Simulation summary

BaLaIr in P-3m1, trigonal by r²SCAN+rVV10 => volume 38.5 Å³/atom
Ba2Sr5Zn in Pbam, orthorhombic by r²SCAN => volume 51.6 Å³/atom
Ni6Ge5 in C2/m by r²SCAN => volume 12.6 Å³/atom
BaSrPdIn in R3m, rhombohedral by r²SCAN+rVV10 => volume 38.8 Å³/atom
Ni5Zn2 in Cccm, orthorhombic by r²SCAN => volume 11.6 Å³/atom
PbU3O8 in P-1, triclinic by r²SCAN+U => volume 13.8 Å³/atom
Rb3P6N11 in P4132, cubic by r²SCAN => volume 14.6 Å³/atom
SrGd2PdO5 in P4/mbm by r²SCAN => volume 13.8 Å³/atom
Cs2KAmBr6 in Fm-3m, cubic by r²SCAN+rVV10 => volume 40.7 Å³/atom
Sr3MoN4 in Pmn21 by r²SCAN => volume 19.3 Å³/atom; vs experiment: Sr3MoN4 (C2/c): volume = 18.70 Å³/atom (293 K, diffraction)
Na2NiPuO6 in P21/c, monoclinic by r²SCAN+U => volume 11.5 Å³/atom
Ti2TaNi9 in P4/mmm by r²SCAN => volume 11.7 Å³/atom
LaPtIn6 in P4/mmm, tetragonal by r²SCAN => volume 25.2 Å³/atom
Ti2IrPt in Cmmm by r²SCAN => volume 15.1 Å³/atom
TmBr2F in Immm, orthorhombic by r²SCAN+rVV10 => volume 27.1 Å³/atom
SrCaCuO2Cl2 in I4mm by r²SCAN => volume 16.9 Å³/atom